## herzenbergite (SnS), at 4 GPa
PBEsol results
remark: without LO-TO splitting
highest Γ-point phonon frequency: 282 cm-1

## ReWS$_4$ (space group P-6m2)
rVV10 results
remark: without LO-TO splitting
highest Γ-point phonon frequency: 405 cm-1

## Ga$_2$InSbAs$_4$ (space group Pmm2), with the lattice vectors of InGa$_2$AlAs$_4$
MACE-MPA-0 (machine-learned potential) results
remark: without LO-TO splitting
highest Γ-point phonon frequency: 279 cm-1

## PbCa$_4$Te$_5$ (space group I4/mmm), shear strain of +5.4% between the [100] and [001] directions
PET-OMAD-S (machine-learned potential) results
remark: without LO-TO splitting
highest Γ-point phonon frequency: 186 cm-1

## EuGe2-type BaSi$_2$, (10-10)-plane biaxial strain: +1.5%
SevenNet-0 (machine-learned potential) results
remark: without LO-TO splitting
highest Γ-point phonon frequency: 277 cm-1
lab value: BaSi2 (orthorhombic, Pnma): highest zone-centre phonon = 486 cm⁻¹ (film, Raman microscopy)

## GaInPoSe$_2$ (space group Cc)
PET-MAD-S 1.6+D3(BJ) (machine-learned potential) results
remark: without LO-TO splitting
highest Γ-point phonon frequency: 260 cm-1

## Ga$_2$ZnMgSr (space group I-4m2), at 3 GPa
HISS results
remark: without LO-TO splitting
highest Γ-point phonon frequency: 262 cm-1

## ScNi$_2$Ge$_2$ (space group I4/mmm)
HSE06 results
remark: without LO-TO splitting
highest Γ-point phonon frequency: 279 cm-1

## Hg3S2Te (space group R3m)
r2SCAN results
remark: without LO-TO splitting
highest Γ-point phonon frequency: 267 cm-1

## Hf2WGa3 (space group R-3m)
PET-OMAD-S (machine-learned potential) results
remark: without LO-TO splitting
highest Γ-point phonon frequency: 313 cm-1

## VO (space group P4/nmm), +1.5% shear strain between [100] and [001]
r2SCAN results
remark: without LO-TO splitting
highest Γ-point phonon frequency: 501 cm-1

## Mo$_3$Nb$_2$Ti (space group Cmm2), (100)-plane biaxial strain: +3.6%
MACE-MPA-0 (machine-learned potential) results
remark: without LO-TO splitting
highest Γ-point phonon frequency: 199 cm-1